Simulation summary

DFT (PBE) gives In$_4$Ga$_4$AsP$_3$Sb$_4$ (P3m1, #156) a volume of 28.6 Å³/atom.

DFT (PBEsol) gives Al$_3$Ga$_2$InP$_5$N (Cm, #8) a volume of 19.2 Å³/atom.

EAM (force field) gives ZrTi (C2/m) a volume of 20.2 Å³/atom.

DFT (LDA) gives β-GaS (P63/mmc) a volume of 20.7 Å³/atom. As measured, it has a volume of 21.57 Å³/atom (diffraction).